First-principles data

| Formula | Symmetry | System | Method | Cell volume per atom [A^3/atom] | experiment |
|---|---|---|---|---|---|
| AlCl3 | C2/m | +1% uniaxial strain along [010] | PBEsol+D3 | 21 | unstrained AlCl3 (C2/m): volume = 22.09 Å³/atom (diffraction) |
| SnSiO4 | Cmmm | - | rev-vdW-DF2 | 10 | - |
| BaSrHfZrO6 | F-43m | - | LAK | 15 | - |
| GaSc5N6 | Amm2 | -0.5% biaxial strain in the (001) plane | GGA-PBEsol | 13 | - |
| AuAlSe2 | Pmn21 | - | PBE+D3(BJ) | 23 | - |
| barium copper oxide (BaCuO₂) | Pmma | - | MACE-MPA-0 (machine-learned potential) | 16 | - |
| RbLiTaNbO6 | R3m | - | r²SCAN | 13 | - |
| Cu2ZnSnS4 | I-4 | +1% uniaxial strain along [001] | GGA-PBE | 21 | unstrained Cu2ZnSnS4 (I-4): volume = 20.02 Å³/atom (293 K, diffraction) |
| TiIn2 | I4/mmm | - | r²SCAN | 21 | - |
| HfZrN2 | P4/mmm | at 3 GPa | rSCAN | 12 | - |
| tungsten sulfide (WS₂) | P6₃/mmc | +1.2% uniaxial strain along [11-20] | MACE-MPA-0+D3(BJ) (machine-learned potential) | 18 | unstrained WS2 (P63/mmc): volume = 17.68 Å³/atom (diffraction) |
| ordered Sn₀.₃₇₅Ge₀.₆₂₅ | P3m1 | -0.5% biaxial strain in the (0001) plane | GGA-PBEsol | 27 | - |